Simulation summary

Ge2SeTe (P4/mmm) was studied in vdW-DF3-opt2, where its incompressibility equals 56 GPa. When Ge2SeTe (alloy, R3m) is measured, the bulk modulus is 43 GPa (synchrotron powder XRD in a diamond anvil cell).